Computed values

BPd2 [Pnnm], -1.2% (100) biaxial strain by PBEsol => cell volume per atom 12.3 Å³/atom; vs measured: unstrained BPd2 (Pnnm): volume = 12.47 Å³/atom (diffraction)
Pt2Se4Te2Ti [P-3m1] by PBEsol+DMFT => largest paramagnetic-state d-shell local moment at long times 0.286 μB, largest instantaneous d-shell moment m_inst 1.487 μB, effective mass enhancement 1.243